Computed values

At the r2SCAN level, ZnCdHg2Te4 in Cm shows a calculated VBM–CBM gap of 0.31 eV. Measurements on Sn3O4 (P21/c) find a band gap of 2.61 eV (nanostructure, diffuse reflectance). According to r2SCAN+rVV10, a Na substitutional on Sn (Na_Sn) (3-fold site) in Sn3O4 (tritin tetraoxide) in #14 (1 in 12) has a calculated widest DOS gap near the Fermi level EF of 1.695 eV and a calculated electronic gap between occupied and empty levels of 0.000 eV.